Calculated properties

RbO3Cl (R3m, No. 160) by PBE+D3 -> computed band-gap energy 4.68 eV
quartz (SiO2) (P3121, No. 152) by PBE0@PBE -> computed band-gap energy 8.44 eV; vs measured: band gap = 9.0 eV (quartz, approximate)
CaAlSiH (P3m1, No. 156), -2% (0001) biaxial strain by LDA -> computed band-gap energy 0.26 eV
cubic Mg2Si, -2.25% strain applied along the [110] axis by PBEsol -> computed band-gap energy 0.00 eV; vs measured: unstrained Mg2Si (Fm-3m): band gap = 0.71 eV (polycrystal)
O3-NaScO2, under an applied pressure of 2 GPa by WC -> computed band-gap energy 4.03 eV
antifluorite K2Se (Fm-3m) by HSE06 -> computed band-gap energy 3.12 eV
wurtzite AlN (P63mc), at 20 GPa by PBE0 -> computed band-gap energy 7.06 eV; vs measured: AlN (2H, P63mc) at ambient pressure: band gap = 6.2 eV (300 K)
Sb2GaP2As (I-4m2, No. 119), in the unit cell of In2GaP2As by LDA -> computed band-gap energy 0.00 eV
CuAu-I GaAlAs2 by GW (G₀W₀@PBE) -> computed band-gap energy 1.78 eV
IrRh (P4/mmm) by PBEsol -> computed band-gap energy 0.00 eV
shandite-type Ni3Sn2S2 (R-3m, No. 166), +2.4% strain applied along the [0001] axis by LDA -> computed band-gap energy 0.00 eV; vs measured: unstrained Ni3Sn2S2 (R-3m): band gap = 0 eV (metallic, no gap)
rock salt BaSe, -1% (001) biaxial strain by PBE+SOC -> computed band-gap energy 1.67 eV; vs measured: unstrained BaSe (NaCl type, Fm-3m): band gap = 3.42 eV (single crystal, 2 K, indirect, X conduction band to Gamma valence band)
fluorite-type SrCl2 (Fm-3m) by HSE06@PBE -> computed band-gap energy 6.68 eV; vs measured: band gap = 7.5 eV (Cl K and L2)
ZrTaC2 (P4/nmm) by r²SCAN -> computed band-gap energy 0.00 eV
cubic SrF2, +0.75% (110) biaxial strain by HSE06@PBE -> computed band-gap energy 9.06 eV
Ti2VCN2 (I4/mmm, No. 139) by LDA -> computed band-gap energy 0.00 eV